Simulation summary

compound  space group  case  method  remark  B_0 [GPa]  expt.
PdNiPt2Ge4  Pm  1 + 1 superlattice  SevenNet-l3i5 (machine-learned potential)  -  130  -
PdCuNi2Co2  P3m1  1 + 1 superlattice  PET-OMat-S (machine-learned potential)  -  176  -
HgFeSb2  P-3m1  -  PET-OMat-S (machine-learned potential)  -  44  -
WTaN  R-3m  2 + 2 superlattice  PET-OMat-S (machine-learned potential)  -  272  -
GaScCu2O4  P-3m1  1 + 1 superlattice  GGA-PBEsol  -  154  -
rutile titanium dioxide  -  -  LDA  -  252  bulk modulus = 222 GPa (rutile, 298 K)
2H-tungsten diselenide  -  -  GFN1-xTB (tight binding)  -  55  bulk modulus = 72 GPa
IrPtNi2GeSi3  Pm  1 + 1 superlattice  PET-OMat-S (machine-learned potential)  -  171  -
TiHfCN  P3m1  1 + 1 superlattice  MACE-MPA-0 (machine-learned potential)  -  231  -
Co3SiGe  P-6m2  1 + 1 superlattice  PET-OMat-S (machine-learned potential)  -  175  -
FePtNi2  Pmm2  -  MACE-MPA-0 (machine-learned potential)  -  213  -
SnCsCl2Br  P4/mmm  -  PET-OMat-S (machine-learned potential)  -  21  -
HfVCN  P4/mmm  -  PET-OMat-S (machine-learned potential)  -  253  -
Ni3Co3RuFe  P-4m2  1 + 1 superlattice  PET-OMat-S (machine-learned potential)  -  176  -
Al4NiRhCu2  Pmm2  -  PET-OMat-S (machine-learned potential)  -  142  -
Bi2AgLiCs4  Amm2  2 + 2 superlattice  PET-MAD-S 1.6 (machine-learned potential)  -  12  -
YNbO4 (yttrium niobate)  P2/c  -  MACE-MPA-0 (machine-learned potential)  -  143  -
PtNiFe4B6  Amm2  1 + 1 superlattice  MACE-MPA-0 (machine-learned potential)  doubtful: it relaxed to a cell whose proportions differ from the given one's by over 8%  245  -
GaP (gallium phosphide)  -  -  PET-OMat-S+D3(BJ) (machine-learned potential)  -  82  bulk modulus = 88.7 GPa
HgCuLi2Sb2  P3m1  1 + 1 superlattice  SevenNet-0 (machine-learned potential)  -  52  -
Hf2NbWO8  P1  1 + 1 superlattice  MACE-MPA-0 (machine-learned potential)  -  168  -
TaWGeSi3  Cm  -  PET-MAD-S 1.6 (machine-learned potential)  -  169  -
Cu2PtNiCo4  P2/m  1 + 1 superlattice  SevenNet-l3i5 (machine-learned potential)  -  205  -
SnTiSe4  I-4  -  SevenNet-0+D3(BJ) (machine-learned potential)  doubtful: it relaxed to a cell whose proportions differ from the given one's by over 8%  29  -
CdMgO2  P-4m2  -  WC  -  108  -
SiGe  I-4m2  3 + 3 superlattice  Tersoff (force field)  -  86  -
CoFeB2  Pbcm  2 + 2 superlattice  PET-OMat-S (machine-learned potential)  not the ground state  270  -
AuSnCu4Ag2  P3m1  1 + 1 superlattice  PET-OMAD-S (machine-learned potential)  -  115  -
Pt2NiPdSi4  Pm  1 + 1 superlattice  MACE-MPA-0 (machine-learned potential)  -  169  -
Ta4NiCo  P4/mmm  1 + 1 superlattice  SevenNet-0 (machine-learned potential)  -  176  -
ZnCd2Pd  Pmm2  -  PET-MAD-S 1.6 (machine-learned potential)  -  89  -
SrH2  Fm-3m  -  PET-OMat-S+D3(BJ) (machine-learned potential)  -  36  SrH2 (P63/mmc): bulk modulus = 42.4 GPa (extrapolated to zero pressure from above about 7 GPa, at room temperature, by x-ray diffraction under compression, on a powder)